Ti7Cl16 (Pnnm): calculated and measured properties

Density: calculated: r2SCAN+rVV10 3.13 g/cm³ | expt.: 2.96 g/cm³ (orthorhombic, single crystal)
Volume: calculated: r2SCAN+rVV10 20.83 Å³/atom | expt.: 21.57 Å³/atom (diffraction)